According to HSE06, Y<sub>4</sub>CTe<sub>2</sub> (110) [C2/m] (d<sub>slab</sub> = 10.9 Å) has a theoretical bandgap of 0.00 eV.
At the TM level, Ca4SnP [P4/mmm] shows a density of states within about 0.4 eV of the Fermi energy of 0.383 states/eV per atom.
According to r²SCAN+rVV10, Sr substituting for Rb in RbNbOBr4 [C2] (1 in 4) has a total spin magnetic moment of the cell of 1 μB and a highest spin magnetic moment among all atomic sites of 0.231 μB.
At the r2SCAN level, a neutral Si vacancy (site 2 of 2) in Pt2Pd4GeSi2 [P1] (27-atom cell) shows a density of states within about 0.4 eV of the Fermi energy of 0.330 states/eV per atom.
As measured, bulk PbSe0.5Te0.5 (alloy, Fm-3m) has a band gap of 0.3 eV (300 K, optical gap). According to HSE06, the (100) surface of Pb2SeTe [I41/amd] (15.7 Å film) has a theoretical min. direct gap of 1.016 eV.
According to r2SCAN, Mn<sub>3</sub>Pt<sub>12</sub>Ga [P4/mmm] (remark: doubtful) has a total spin magnetic moment of the cell of 13.38 μB.
Experimentally, La7Rh3 (P63mc) has a = 10.145, c = 6.434 Å (D10_2 type, X-ray diffraction). According to r2SCAN, La<sub>7</sub>Rh<sub>3</sub> [P6<sub>3</sub>mc] has an a of 10.10 Å and a cell parameter along the c axis of 6.649 Å.
At the PBEsol level, a neutral In-on-Pd antisite (In<sub>Pd</sub>) (site 3 of 3) in Ba<sub>2</sub>Pd<sub>4</sub>InSn<sub>3</sub> [P-4m2] (30 atoms per supercell) shows a density of states within about 0.4 eV of the Fermi energy of 0.555 states/eV per atom.